Simulation summary

formula  space group  case  functional  remark  theoretical minimum direct band gap [eV]  experiment
SnGe2Te3  P-3m1  -  HSE06 hybrid DFT  -  0.270  -
Sn3CdO4  Cm  on the lattice of Sn3GeO4  r²SCAN0  -  1.821  -
GeSi3O8  C2/m  +1% biaxial strain in the (100) plane  HSE06@PBE  -  5.711  -
rutile (TiO2)  -  +1% biaxial strain in the (001) plane, other dimensions held  HSE06 hybrid DFT  -  3.373  unstrained TiO2 (rutile, P42/mnm): smallest direct gap 3.2 eV
SrGaSnH  P3m1  -  HSE06 hybrid DFT  -  1.042  -
hexagonal BN  -  -  DFT-LDA  -  3.466  BN (hexagonal (layered), P63/mmc): smallest direct gap 6.42 eV (film, 300 K, photocurrent excitation spectroscopy)
BaSnF6  R-3  -  HSE06@PBE  -  7.772  -
sulvanite Cu3NbS4  P-43m  -  AM05+U  -  2.341  -
GeBi2Sb2Te7  P3m1  -  HSE06@PBE  doubtful: the step to a band edge, which was taken from another method's bands, may not hold here  0.449  -
CdSn5S6  Pm  -1.5% biaxial strain in the (010) plane  r2SCAN meta-GGA  -  0.876  -
Ba3In2O5F2  I4/mmm  -  LDA+U  -  2.627  -
α-quartz GeO2  P3221  +1.5% biaxial strain in the (11-20) plane  GLLB-SC  -  5.983  unstrained GeO2 (hexagonal, quartz type, P3121): band gap 6.6 eV